DFT results

At the PET-OMAD-S (machine-learned potential) level, RbCdClBr2 in P2_1/m shows a formation energy of -1.38 eV/atom.
At the PET-OMAD-S (machine-learned potential) level, InGa3PBi3 in P3m1 shows an elastic constant C44 of 15.47 GPa, a Poisson's ratio (Hill average) of 0.338, a longitudinal speed of sound in a polycrystal of 3.026 km/s, a transverse speed of sound in a polycrystal of 1.496 km/s and an elastic Debye temperature of 160.9 K.
According to PBEsol, LiLu2RuO6 in P21/c (-2.4% uniaxial strain along [010], other dimensions held) has a largest spin moment on one atom of 1.606 μB, an energy relative to the unstrained cell of 5.362 meV/atom and a uniaxial stress, positive in tension of -6.757 GPa.
At the TPSS level, VPd5Zn in P4/mmm shows a density of states within about 0.2 eV of the Fermi level of 0.443 states/eV per atom.
At the PBEsol level, CaHgF4 in P4/mmm shows a transverse speed of sound in a polycrystal of 1.989 km/s and an elastic Debye temperature of 278.6 K.
According to SevenNet-0+D3(BJ) (machine-learned potential), B-type yttrium sesquioxide (+1.5% [100] uniaxial strain) has a volume of 13.9 Å³/atom. Experiment gives unstrained Y2O3 (Ia-3) a volume of 14.81 Å³/atom (diffraction).
At the SOGGA level, Zn4SeS2Te in Cm (remark: doubtful: it includes the strain energy of another functional's geometry) shows a formation energy of -0.57 eV/atom.
At the vdW-DF level, Ca2ZrMnO6 in Fm-3m (remark: not the ground state) shows a hole mass (harmonic mean over directions) of 2.622 m_e and a largest spin moment on one atom of 2.635 μB.
According to PBEsol, Y2BiSbS6 in Pm has a bulk modulus of 63 GPa.
At the LDA level, Ca4PBiBrCl in P2/m shows a formation energy of -1.58 eV/atom.
According to WC, LaYCu4 in F-43m (fixed LaYRu4 cell) has a density of states within about 0.2 eV of the Fermi level of 1.039 states/eV per atom.
According to ωB97X, GaAl3N4 in P-4m2 (ε_biax = +1% in the (100) plane) has a computed smallest direct gap of 9.682 eV. Experiment gives GaAl3N4 (alloy, P63mc) a band gap of 5.2 eV (film, doped, 295 K, photoluminescence).
At the SCAN level, Zn2Al2Se5 in P-3m1 shows a hole mass (harmonic mean over directions) of 0.594 m_e.
According to PET-OMAD-S+D3(BJ) (machine-learned potential), W4S3Se5 in P3m1 (ε_biax = -2.4% in the (0001) plane) has a volume of 17.3 Å³/atom.
According to MACE-MPA-0 (machine-learned potential), La2CuAl3 in P3m1 has a formation energy of -0.39 eV/atom.
According to r2SCAN, CeNi2B2C (cerium nickel borocarbide) in I4/mmm has a volume of 11.1 Å³/atom.